Simulation summary

Formula & Symmetry & Case & Functional & Remark & Result & lab value \\
\hline
OsNbCo$_{2}$O$_{7}$ & Cc & - & PBE+U & - & largest single-site spin moment (m$_{max}$) 2.670 Bohr magnetons & - \\
In5P2As3 & Imm2 & +1.5% biaxial strain in the (010) plane & r²SCAN & - & computed minimum direct band gap 0.240 eV & In5P2As3 (alloy, F-43m): band gap 0.79 eV (film, 77 K, photoluminescence) \\
silicon carbide (SiC) & P3m1 & - & SevenNet-0 (machine-learned potential) & without LO-TO splitting & highest Γ-point phonon frequency 1018 1/cm & SiC (3-layer polytype, F-43m): highest zone-centre phonon 795 cm⁻¹ (Raman) \\
Si$_{4}$C$_{3}$Ge & P6$_{3}$mc & - & LAK & doubtful: it includes the strain energy of another functional's geometry & formation energy 0.13 eV/atom & - \\
indium disilicate (In$_{2}$Si$_{2}$O$_{7}$) & C2/m & ε$_{biax}$ = +2% in the (001) plane, all other strains zero & GGA-PBE & - & electron effective mass m* 0.32 m₀ & - \\
ZrLaNO$_{2}$ & Pmma & - & r²SCAN & - & calculated density 6.352 g/cm3; average nearest-neighbor distance ⟨d$_{NN}$⟩ 2.158 angstrom; lattice parameter a 5.993 angstrom; lattice constant b 3.990 angstrom; lattice parameter c 6.039 angstrom; mean Zr-site bond distance (CN = 6) 2.105 angstrom & - \\
ordered InSe$_{0.5}$S$_{0.5}$ & - & nanosheet & HSE06@PBE & doubtful & CBM depth below vacuum 4.23 eV & - \\
Sb & Pm-3m & - & WC & - & density of states N(E) averaged over approximately E$_{F}$ ± 0.2 eV 0.477 states/eV per atom; mean Fermi velocity ⟨v$_{F}$⟩ 15.97 10⁵ m/s & - \\